Calculated properties

When unstrained PbTiO3 (P4mm) is measured, the volume is 12.66 Å³/atom (90 K, diffraction).
Task: estimate the AM05 result for tetragonal lead titanate (space group #99) (+2.4% uniaxial strain along [110]).
Answer: mean atomic volume 13.0 Å³/atom

Q: What does PBE give for orthorhombic Ni4YGeSi (space group #62)?
A: The mean atomic volume is 13.8 Å³/atom.

Q: What does PBE give for orthorhombic Al3PAs2 (space group #44) (at 6 GPa)?
A: The mean atomic volume is 21.1 Å³/atom.

Q: What does r2SCAN give for CePdGa6 (space group P4/mmm) (-1% biaxial strain in the (100) plane)?
A: The mean atomic volume is 18.3 Å³/atom.

Q: What does r2SCAN give for monoclinic Ta6CN2 (space group #12) (-2.4% biaxial strain in the (001) plane)?
A: The mean atomic volume is 13.2 Å³/atom.

Task: estimate the rigid-ion Morse (force field) result for monoclinic BST50 (space group #8) (-1% uniaxial strain along [100]).
Answer: mean atomic volume 12.4 Å³/atom

Task: estimate the rVV10 result for rhombohedral tungsten ditelluride (space group #160).
Answer: mean atomic volume 26.8 Å³/atom

Task: estimate the PET-OMat-S (machine-learned potential) result for hexagonal Ca4RbAsO3 (space group #187) (-1.6% uniaxial strain along [0001]).
Answer: mean atomic volume 24.8 Å³/atom

Task: estimate the PBE result for CuAu-ordered Ga2AsP.
Answer: mean atomic volume 22.2 Å³/atom

Q: What does rigid-ion Morse (force field) give for orthorhombic Ti3Ca2BaO9 (space group #65) (at 6 GPa)?
A: The mean atomic volume is 11.5 Å³/atom.

Measurements on GaInO3 (P63/mmc) find a volume of 11.42 Å³/atom (diffraction).
Q: What does PET-MAD-S 1.6 (machine-learned potential) give for monoclinic GaInO3 (space group #8)?
A: The mean atomic volume is 12.1 Å³/atom.

Q: What does LDA give for orthorhombic TiSnSrBaO6 (space group #25)?
A: The mean atomic volume is 12.7 Å³/atom.

In the lab, unstrained Mn2AlB2 (Cmmm) shows a volume of 9.35 Å³/atom (diffraction).
Q: What does CHGNet 0.3.0 (machine-learned potential) give for manganese aluminum boride MAB phase (+2.4% uniaxial strain along [100])?
A: The mean atomic volume is 9.3 Å³/atom.

Task: estimate the AM05 result for rock-salt SnAs (space group Fm-3m).
Answer: mean atomic volume 24.0 Å³/atom

Experiment gives VBO3 (R-3c) a volume of 8.64 Å³/atom (diffraction).
Task: estimate the vdW-DF-C09 result for calcite-type vanadium borate (spins alternating (0001) planes).
Answer: mean atomic volume 8.8 Å³/atom

Q: What does PBE give for rhombohedral AlB4Sb5 (space group #160)?
A: The mean atomic volume is 20.4 Å³/atom.

Q: What does PBE give for monoclinic GeSi2N4 (space group #6)?
A: The mean atomic volume is 11.3 Å³/atom.

Task: estimate the PBE+D3(BJ) result for trigonal ReWSSe3 (space group #156) (at 4 GPa).
Answer: mean atomic volume 17.9 Å³/atom

Task: estimate the PBE+D3(BJ)-ATM result for trigonal InY2N3 (space group #164) (at 10 GPa).
Answer: mean atomic volume 13.1 Å³/atom

Measurements on ZrO2 (Fm-3m) find a volume of 10.99 Å³/atom (diffraction).
Q: What does MACE-MPA-0 (machine-learned potential) give for cubic zirconia?
A: The mean atomic volume is 11.4 Å³/atom.

Task: estimate the MACE-MPA-0 (machine-learned potential) result for MnSnNP (space group P3m1) (-0.5% uniaxial strain along [1-100]).
Answer: mean atomic volume 16.7 Å³/atom

Measurements on CsCu2Br3 (Cmcm) find a volume of 29.52 Å³/atom (diffraction).
Task: estimate the r2SCAN result for CsCu2Br3 (space group Cmcm).
Answer: mean atomic volume 29.4 Å³/atom

Task: estimate the PBE result for monoclinic ZnFeLa (space group #6).
Answer: mean atomic volume 20.3 Å³/atom

Q: What does SevenNet-0 (machine-learned potential) give for orthorhombic zinc silicon nitride?
A: The mean atomic volume is 10.6 Å³/atom.

Task: estimate the CHGNet 0.3.0 (machine-learned potential) result for Ca6ZrO8 (space group Fm-3m).
Answer: mean atomic volume 14.9 Å³/atom

Task: estimate the CHGNet 0.3.0 (machine-learned potential) result for Y3AlO6 (space group R3).
Answer: mean atomic volume 12.9 Å³/atom

Q: What does r2SCAN give for Ni2GeO4 (space group Fd-3m) (+1.5% biaxial strain in the (001) plane)?
A: The mean atomic volume is 10.1 Å³/atom.

Q: What does PBE+D3(BJ) give for trigonal Sn2NbS3Se3 (space group #156) (-1.5% biaxial strain in the (0001) plane)?
A: The mean atomic volume is 21.8 Å³/atom.

Q: What does MACE-MPA-0 (machine-learned potential) give for cubic Rb4Br3Cl (space group #229)?
A: The mean atomic volume is 35.6 Å³/atom.

In the lab, GaAs (F-43m) shows a volume of 22.59 Å³/atom (diffraction).
Task: estimate the PET-OMAD-S (machine-learned potential) result for zinc-blende GaAs (space group F-43m).
Answer: mean atomic volume 22.7 Å³/atom

In experiments on ZnTe (F-43m), the volume is 28.22 Å³/atom (diffraction).
Task: estimate the PBE result for hexagonal zinc telluride (space group #181).
Answer: mean atomic volume 26.4 Å³/atom

Q: What does GFN1-xTB (tight binding) give for Ge7Si (space group P3m1)?
A: The mean atomic volume is 24.0 Å³/atom.